Computed values

Task: estimate the MACE-MPA-0 (machine-learned potential) result for WC-type niobium(III) nitride [P-6m2, #187].
Answer: heat of formation -1.09 eV per atom
Experiment gives NbN (phase not stated) a formation enthalpy of -56.2 kcal/mol (298 K).

Task: estimate the DFT-PBE result for alpha′-CoFe.
Answer: heat of formation -0.07 eV per atom

Task: estimate the MS2 result for Al5P4Sb [Imm2] (remark: doubtful: it includes the strain energy of another functional's geometry).
Answer: heat of formation -0.62 eV per atom

Q: What does PET-MAD-S 1.6 (machine-learned potential) give for NbMoGe$_2$Si$_2$ [Pm, #6]?
A: The heat of formation is -0.32 eV per atom.

Q: What does MACE-MPA-0+D3(BJ) (machine-learned potential) give for ScInAlN$_3$ [P2$_1$/m, #11]?
A: The heat of formation is -1.05 eV per atom.

Q: What does PBE+D3 give for In4GaAsPSb3 [Cm]?
A: The heat of formation is -0.18 eV per atom.

Q: What does PET-MAD-S 1.6+D3(BJ) (machine-learned potential) give for a nanosheet of WAsBr [P6$_3$mc, #186] (1L)?
A: The heat of formation is -0.08 eV per atom.

Q: What does PET-OMat-S+D3(BJ) (machine-learned potential) give for Cd2Hg2SeTe3 [Cm]?
A: The heat of formation is -0.24 eV per atom.

Task: estimate the MACE-MPA-0 (machine-learned potential) result for Co$_3$Ni$_2$Si$_{10}$ [Immm, #71].
Answer: heat of formation -0.46 eV per atom

Task: estimate the DFT-r2SCAN result for Cd$_4$TeSe$_2$S [P-42m, #111].
Answer: heat of formation -0.70 eV per atom

Q: What does PET-OMat-S (machine-learned potential) give for AlB3P4 [P-43m]?
A: The heat of formation is -0.22 eV per atom.

Q: What does DFT-PBEsol give for In2GaAlO6 [R3]?
A: The heat of formation is -2.03 eV per atom.

Q: What does PBE+D3 give for Bi$_4$AsTe$_4$Cl [C2/m, #12] (remark: doubtful: it includes the strain energy of another functional's geometry)?
A: The heat of formation is -0.28 eV per atom.

Q: What does DFT-PBEsol give for Ga$_3$AlP$_2$As$_2$ [R3m, #160]?
A: The heat of formation is -0.38 eV per atom.

Task: estimate the SevenNet-l3i5+D3(BJ) (machine-learned potential) result for baddeleyite-type hafnium(IV) oxide.
Answer: heat of formation -3.63 eV per atom
Experimentally, HfO2 (P21/c) has a formation enthalpy of -1145 kJ/mol (298 K, Barin thermochemical tables).

Q: What does optB88-vdW give for InGa$_2$Al$_3$As$_5$P [Cm, #8] (remark: doubtful: it includes the strain energy of another functional's geometry)?
A: The heat of formation is -0.45 eV per atom.

Task: estimate the DFT (LDA) result for PbK$_{2}$PCl [Cmmm, #65].
Answer: heat of formation -0.78 eV per atom

Q: What does rev-vdW-DF2 give for a sheet of CdCl2 [R-3m] (1 layer)?
A: The heat of formation is -1.18 eV per atom.

Task: estimate the PBE+D3 result for Ba$_2$HgBi$_2$ [Ibam, #72].
Answer: heat of formation -0.73 eV per atom

Task: estimate the optB86b-vdW result for a sheet of W2Mo2Se6TeS (remark: doubtful: it includes the strain energy of another functional's geometry).
Answer: heat of formation -0.53 eV per atom

Task: estimate the rev-vdW-DF2 result for TaNbCN [Pmm2, #25] (remark: doubtful: it includes the strain energy of another functional's geometry).
Answer: heat of formation -0.92 eV per atom

Q: What does SevenNet-0 (machine-learned potential) give for tetragonal strontium tin oxide [I4/mcm, #140]?
A: The heat of formation is -2.25 eV per atom.

Q: What does SevenNet-l3i5 (machine-learned potential) give for K$_2$TaBiO$_6$ [Fm-3m, #225]?
A: The heat of formation is -1.87 eV per atom.

Q: What does DFT-r2SCAN give for AuAl [P2$_1$/m, #11] (remark: doubtful: it includes the strain energy of another functional's geometry)?
A: The heat of formation is -0.40 eV per atom.
Measurements on AuAl (phase not stated) find a formation enthalpy of -18.5 kcal/mol (298 K).